DFT results

ordered Mg₀.₅Zn₀.₅O (space group P3m1, #156), (10-10) in-plane biaxial strain of -1% | PBE | lattice constant c 5.156 Å | density 4.156 g/cm³ | mean distance to the nearest neighbour 1.989 Å | shortest distance from Zn to its first shell of neighbours 2.002 Å | longest distance from Zn to its first shell of neighbours 2.004 Å | strain normal to the (10-10) plane 1.002 %
HgCl (dimercury dichloride) (space group I4₁/amd, #141) | PBEsol (remark: doubtful) | lattice constant c 9.654 Å
Fe (elemental iron) (space group I4/mmm, #139), (100) in-plane biaxial strain of -1% | PBE | lattice constant c 3.644 Å | density 8.769 g/cm³ | mean distance to the nearest neighbour 2.394 Å | shortest distance from Fe to its first shell of neighbours 2.394 Å | longest distance from Fe to its first shell of neighbours 2.494 Å | strain normal to the (100) plane 0.231 %; vs experiment: unstrained Fe (bcc, Im-3m): density 7.85 g/cm³ (298 K)
famatinite Cu₃S₄Sb (space group I-42m, #121), (100) in-plane biaxial strain of +1.5% | r2SCAN | lattice constant c 10.90 Å | density 4.674 g/cm³ | mean distance to the nearest neighbour 2.315 Å | shortest distance from S to its first shell of neighbours 2.294 Å | longest distance from S to its first shell of neighbours 2.446 Å | strain normal to the (100) plane -1.913 %; vs experiment: unstrained Cu3S4Sb (famatinite, I-42m): density 4.635 g/cm³ (300 K); unstrained Cu3S4Sb (famatinite, tetragonal, I-42m): a = 5.384, c = 10.77 Å
Ni2In-type Mn2Sn (space group P63/mmc), +1% uniaxial strain along [1-100] | PBE (remark: doubtful) | lattice constant c 5.469 Å | mean distance to the nearest neighbour 2.645 Å; vs experiment: unstrained Mn2Sn (filled NiAs (B8) type, P63/mmc): a = 4.351, c = 5.497 Å (Sn-saturated at 450 C, off-stoichiometric, X-ray diffraction)
Br₂ClCsPb (space group P4/mmm, #123), (100) in-plane biaxial strain of +1.6% | r2SCAN | lattice constant c 5.749 Å | density 4.310 g/cm³ | mean distance to the nearest neighbour 3.174 Å | shortest distance from Cl to its first shell of neighbours 2.875 Å | longest distance from Cl to its first shell of neighbours 2.875 Å | strain normal to the (100) plane -0.429 %
ZrGe2N4 (space group R3m) | PBE (remark: doubtful) | lattice constant c 15.25 Å
BSb (boron antimonide) (space group P6₃/mmc, #194) | r²SCAN+rVV10 (remark: doubtful: two programs disagree under rev-vdW-DF2) | lattice constant c 7.823 Å
h-BN (space group P63/mmc), +0.8% uniaxial strain along [11-20] | rev-vdW-DF2 | lattice constant c 6.550 Å | density 2.292 g/cm³ | mean distance to the nearest neighbour 1.449 Å | shortest distance from B to its first shell of neighbours 1.449 Å | longest distance from B to its first shell of neighbours 1.456 Å | mean transverse strain -0.068 %; vs experiment: unstrained BN (graphite-like, P63/mmc): density 2.25 g/cm³ (crystal specific gravity); unstrained BN (hexagonal (h-BN), P63/mmc): a = 2.5, c = 6.6 Å
MnO₃Zr (space group R-3, #148), -1.6% uniaxial strain parallel to [1-100] | PBEsol | lattice constant c 14.30 Å | density 5.411 g/cm³ | mean distance to the nearest neighbour 2.046 Å | shortest distance from Zr to its first shell of neighbours 2.030 Å | longest distance from Zr to its first shell of neighbours 2.190 Å | mean transverse strain 0.620 %
LiMn4O8 (space group R-3m) | PBEsol (remark: doubtful: the cell may not be fully relaxed) | lattice constant c 15.01 Å | mean distance to the nearest neighbour 1.923 Å | shortest distance from O to its first shell of neighbours 1.892 Å | longest distance from O to its first shell of neighbours 1.927 Å
NbAs (space group I41md), +1.5% biaxial strain in the (100) plane | PBEsol | lattice constant c 11.77 Å | density 8.006 g/cm³ | mean distance to the nearest neighbour 2.615 Å | shortest distance from Nb to its first shell of neighbours 2.611 Å | longest distance from Nb to its first shell of neighbours 2.624 Å | strain normal to the (100) plane -1.386 %; vs experiment: unstrained NbAs (I41md): a = 3.452, c = 11.68 Å (diffraction); unstrained NbAs (tetragonal, I41md): density 7.93 g/cm³
NiTe₂Zr₆ (space group P-62m, #189), (10-10) in-plane biaxial strain of -2.4% | LDA | lattice constant c 3.548 Å | density 8.098 g/cm³ | mean distance to the nearest neighbour 2.736 Å | shortest distance from Ni to its first shell of neighbours 2.528 Å | longest distance from Ni to its first shell of neighbours 2.556 Å | strain normal to the (10-10) plane 2.030 %
LiGaO₂ (lithium gallium oxide) (space group R3m, #160) | PBEsol (remark: doubtful) | lattice constant c 15.57 Å
MnFeCo6 (space group P4/mmm), +2.4% biaxial strain in the (100) plane | PBEsol | lattice constant c 7.091 Å | density 9.051 g/cm³ | mean distance to the nearest neighbour 2.438 Å | shortest distance from Fe to its first shell of neighbours 2.452 Å | longest distance from Fe to its first shell of neighbours 2.525 Å | strain normal to the (100) plane -2.130 %
YAl4N5 (space group R-3m), -1% biaxial strain in the (10-10) plane | PBE | lattice constant c 36.53 Å | density 4.652 g/cm³ | mean distance to the nearest neighbour 2.086 Å | shortest distance from Y to its first shell of neighbours 2.297 Å | longest distance from Y to its first shell of neighbours 2.304 Å | strain normal to the (10-10) plane 0.591 %
N₂Zr₃ (space group R-3c, #167), (10-10) in-plane biaxial strain of -1.5% | r2SCAN | lattice constant c 15.47 Å | density 7.063 g/cm³ | mean distance to the nearest neighbour 2.234 Å | shortest distance from Zr to its first shell of neighbours 2.228 Å | longest distance from Zr to its first shell of neighbours 2.307 Å
FeRuV₂ (space group P4/mmm, #123), (100) in-plane biaxial strain of +1.6% | PBEsol | lattice constant c 5.868 Å | density 8.576 g/cm³ | mean distance to the nearest neighbour 2.511 Å | shortest distance from Fe to its first shell of neighbours 2.487 Å | longest distance from Fe to its first shell of neighbours 2.487 Å | strain normal to the (100) plane -1.631 %
NiAs-type PtSn (space group P63/mmc), -3% uniaxial strain along [11-20] | PBEsol | lattice constant c 5.455 Å | density 13.10 g/cm³ | mean distance to the nearest neighbour 2.731 Å | shortest distance from Sn to its first shell of neighbours 2.734 Å | longest distance from Sn to its first shell of neighbours 2.739 Å | mean transverse strain 1.165 %; vs experiment: unstrained PtSn (niggliite, P63/mmc): a = 4.111, c = 5.446 Å; unstrained PtSn (niggliite, nickeline group, P63/mmc): density 13.18 g/cm³
Ag₂GePbSe₄ (space group I-4, #82), -1% uniaxial strain parallel to [110] | PBE | lattice constant c 12.68 Å | density 5.688 g/cm³ | mean distance to the nearest neighbour 2.555 Å | shortest distance from Ag to its first shell of neighbours 2.672 Å | longest distance from Ag to its first shell of neighbours 2.730 Å | mean transverse strain 0.363 %
TiMoCN (space group P3m1), -1.2% biaxial strain in the (10-10) plane | PBEsol | lattice constant c 10.84 Å | density 7.156 g/cm³ | mean distance to the nearest neighbour 2.127 Å | shortest distance from N to its first shell of neighbours 2.142 Å | longest distance from N to its first shell of neighbours 2.206 Å | strain normal to the (10-10) plane 0.701 %
Ga₂NP (space group P-4m2, #115), -1.2% uniaxial strain parallel to [100] | PBE | lattice constant c 5.050 Å | density 4.817 g/cm³ | mean distance to the nearest neighbour 2.121 Å | shortest distance from P to its first shell of neighbours 2.304 Å | longest distance from P to its first shell of neighbours 2.309 Å | mean transverse strain 0.296 %
BBe₂F₂KO₃ (space group R32, #155), -1.6% uniaxial strain parallel to [11-20] | PBEsol | lattice constant c 18.94 Å | density 2.408 g/cm³ | mean distance to the nearest neighbour 1.594 Å | shortest distance from B to its first shell of neighbours 1.369 Å | longest distance from B to its first shell of neighbours 1.372 Å | mean transverse strain 0.587 %; vs experiment: unstrained BBe2F2KO3 (R32): a = 4.427, c = 18.744 Å, density 2.4 g/cm³ (single crystal)
GeSeSnTe (space group P4mm, #99), +3% uniaxial strain parallel to [100] | PBEsol | lattice constant c 6.147 Å | density 6.055 g/cm³ | mean distance to the nearest neighbour 2.737 Å | shortest distance from Te to its first shell of neighbours 2.901 Å | longest distance from Te to its first shell of neighbours 3.117 Å | mean transverse strain -0.853 %
Ba₂O₆SnTi (space group P4/mmm, #123), (100) in-plane biaxial strain of +1.6% | PBEsol | lattice constant c 8.227 Å | density 6.517 g/cm³ | mean distance to the nearest neighbour 2.175 Å | shortest distance from Sn to its first shell of neighbours 2.013 Å | longest distance from Sn to its first shell of neighbours 2.140 Å | strain normal to the (100) plane -1.013 %
CoGeNiSi (space group P4mm, #99), (100) in-plane biaxial strain of +3% | PBEsol | lattice constant c 4.922 Å | density 7.556 g/cm³ | mean distance to the nearest neighbour 2.370 Å | shortest distance from Co to its first shell of neighbours 2.352 Å | longest distance from Co to its first shell of neighbours 2.722 Å | strain normal to the (100) plane -4.929 %
AgLuS₂ (space group I4₁/amd, #141), (100) in-plane biaxial strain of -0.8% | PBEsol | lattice constant c 11.41 Å | density 7.226 g/cm³ | mean distance to the nearest neighbour 2.634 Å | shortest distance from Lu to its first shell of neighbours 2.634 Å | longest distance from Lu to its first shell of neighbours 2.668 Å | strain normal to the (100) plane 0.521 %
Ba₂CoHgO₄ (space group P4/mmm, #123), +1.5% uniaxial strain parallel to [100] | PBEsol | lattice constant c 9.878 Å | density 7.068 g/cm³ | mean distance to the nearest neighbour 2.146 Å | shortest distance from Co to its first shell of neighbours 1.868 Å | longest distance from Co to its first shell of neighbours 1.904 Å | mean transverse strain -0.396 %
Ge3Si (space group R3m), -3% biaxial strain in the (10-10) plane | PBE | lattice constant c 19.12 Å | density 4.647 g/cm³ | mean distance to the nearest neighbour 2.402 Å | shortest distance from Ge to its first shell of neighbours 2.380 Å | longest distance from Ge to its first shell of neighbours 2.460 Å | strain normal to the (10-10) plane 1.502 %
AgI₄In (space group P-3m1, #164) | PBE+D3(BJ) (remark: doubtful) | lattice constant c 25.85 Å
Cs2Rb2Cl3Br (space group P4mm), +0.8% biaxial strain in the (100) plane | PBE | lattice constant c 8.395 Å | density 3.567 g/cm³ | mean distance to the nearest neighbour 3.560 Å | shortest distance from Cl to its first shell of neighbours 3.518 Å | longest distance from Cl to its first shell of neighbours 4.365 Å | strain normal to the (100) plane -0.678 %
ReRu3 (space group P63/mmc), +2.25% biaxial strain in the (10-10) plane | PBEsol | lattice constant c 4.379 Å | density 14.50 g/cm³ | mean distance to the nearest neighbour 2.685 Å | shortest distance from Ru to its first shell of neighbours 2.683 Å | longest distance from Ru to its first shell of neighbours 2.783 Å | strain normal to the (10-10) plane -1.391 %